DFT results

Crystal, Symmetry, Case, lab value, Functional, Remark, Result
Ca2LaCP, P4mm, at 6 GPa, -, PBEsol+SOC, -, N(E) within ~0.2 eV of EF 0.314 states/eV per atom
MgCr4O8, R-3m, -, -, GGA-PBEsol, -, volume 10.5 Å³/atom
PtSe2, -, "2D sheet, +0.5% uniaxial strain in its plane, at right angles to a shortest lattice vector", -, r²SCAN, without LO-TO splitting, highest phonon wavenumber at q = 0 (without LO–TO splitting) 232 cm⁻¹
CsBa2PCl2, P-6m2, -, -, SevenNet-l3i5 (machine-learned potential), -, compression modulus 21 GPa
Sn3As2, Pn-3m, -, -, GGA-PBEsol, "doubtful: the k-mesh, or the interpolation on it, may be too coarse", N(E) within ~0.2 eV of EF 0.275 states/eV per atom
SnO, -, "2D sheet, +1% biaxial strain in its plane", -, PET-OMAD-S (machine-learned potential), doubtful: it relaxed to a cell whose proportions differ from the given one's by over 8%; without LO-TO splitting, highest phonon wavenumber at q = 0 (without LO–TO splitting) 564 cm⁻¹
TiMoN2, P-3m1, -, -, MACE-MPA-0 (machine-learned potential), -, compression modulus 360 GPa
Pt2Ni2Ga3Al3, Pm, -, -, r²SCAN, doubtful: it includes the strain energy of another functional's geometry, heat of formation -0.68 eV/atom
BaAg2SnSe4, I222, "+3% uniaxial strain along [001], other dimensions held", -, GGA-PBE, -, average distance from each atom to its closest neighbor 2.685 Å; shortest center-to-vertex distance in the Ag coordination polyhedron 2.563 Å; longest Ag–neighbour distance in the first coordination sphere 2.563 Å
L21 VFe2Al, -, -, -, MACE-MPA-0 (machine-learned potential), without LO-TO splitting, highest phonon wavenumber at q = 0 (without LO–TO splitting) 375 cm⁻¹
GeSSe, P3m1, -, -, DFT-LDA, doubtful: it includes the strain energy of another functional's geometry, heat of formation -0.24 eV/atom
H2CdO2, P-3m1, -1.5% uniaxial strain along [0001], -, PBE+D3(BJ), -, average Poisson strain 0.230 %
TaMoS4, Cm, -0.75% biaxial strain in the (100) plane, -, PBE+D3(BJ), -, N(E) within ~0.2 eV of EF 0.455 states/eV per atom; energy relative to the unstrained structure 1.810 meV atom⁻¹; average of the two in-plane principal stresses (tension taken as positive) -2.038 GPa
WSeTe, P-3m1, -, -, r2SCAN+rVV10, doubtful: it includes the strain energy of another functional's geometry, heat of formation -0.29 eV/atom
Sb, Pm-3m, -, volume = 31.55 Å³/atom (diffraction), revPBE, -, volume 30.6 Å³/atom
AlN, P-6m2, started as P-6m2, "AlN (F-43m): smallest direct gap = 5.93 eV (film, spectroscopic ellipsometry)", HSE, -, calculated minimum direct energy gap 3.120 eV